formula, space group, system, theory, result, expt.
B3InN2As2, No. 156, -, GFN1-xTB (tight binding), density of states within about 0.2 eV of the Fermi energy 0.125 states/eV per atom, -
Sr2HfNbO6, P4/mmm, +2.25% uniaxial strain along [110], PET-OMAD-S (machine-learned potential), cell volume per atom 13.6 Å^3/atom, -
3C-SiC, F-43m, +3% uniaxial strain along [110], PW91, conduction-band effective mass 0.31 m_0, "unstrained SiC (zincblende, F-43m): electron mass 0.31 m_e"
SnSiGe2, R3m, -2% biaxial strain in the (0001) plane, GGA-PBEsol, cell volume per atom 24.0 Å^3/atom, -
Li2NbTaO6, No. 146, -, HSE06@PBE, theoretical Eg^dir 6.071 eV, -
ScGaO3, No. 194, -1% uniaxial strain parallel to [0001], MACE-MPA-0 (machine-learned potential), cell volume per atom 11.3 Å^3/atom, -
zinc metastannate (ZnSnO3), No. 155, at a pressure of 5 GPa, GGA-PBE, theoretical electronic band gap 0.93 eV, "ZnSnO3 (R-3) at ambient pressure: optical gap 3.7 eV (at an unstated temperature, by optical absorption)"
Ga5AlP6, No. 156, +0.5% uniaxial strain parallel to [1-100], MACE-MPA-0 (machine-learned potential), cell volume per atom 21.0 Å^3/atom, -
molybdenum digermanide (MoGe2), No. 62, -, SevenNet-0 (machine-learned potential), cell volume per atom 16.1 Å^3/atom, volume 15.65 Å³/atom (diffraction)
Lu3CuS3Te2, No. 189, -, GGA-PBEsol, ΔHf -0.99 eV atom⁻¹, -
WMo, Cmmm, -, LDA, density of states within about 0.2 eV of the Fermi energy 0.546 states/eV per atom; average band velocity magnitude at EF 7.947 10⁵ m/s; energy relative to the P21/m phase -0.39 meV atom⁻¹, -
GeSn2N4, No. 11, at a pressure of 5 GPa, GGA-PBEsol, cell length a 8.270 Å; unit-cell edge length b 3.278 Å; lattice parameter c 8.491 Å; mass per unit volume 5.961 g cm⁻³; avg. NN distance rNN 1.906 Å, -